Q: What does PET-MAD-S 1.6 (machine-learned potential) give for ZrTaWSi6 [No. 3] ([010] axis strained uniaxially by +0.75%)?
A: The volume is 14.6 Å³ per atom.

Q: What does DFT-LDA give for Ge2Ga2O5 [No. 164]?
A: The volume is 11.3 Å³ per atom.

Q: What does PBE+D3(BJ) give for Nb2WMoS8 [Pmm2] (+3% uniaxial strain along [100])?
A: The energy relative to the unstrained cell is 9.232 meV/atom and the uniaxial stress, positive in tension is 5.311 GPa.

Q: What does PET-OMat-S (machine-learned potential) give for Cu2NiSn [No. 216] (at 10 GPa)?
A: The volume is 13.0 Å³ per atom.
As measured, Cu2NiSn (Fm-3m) at ambient pressure has a volume of 13.26 Å³/atom (diffraction).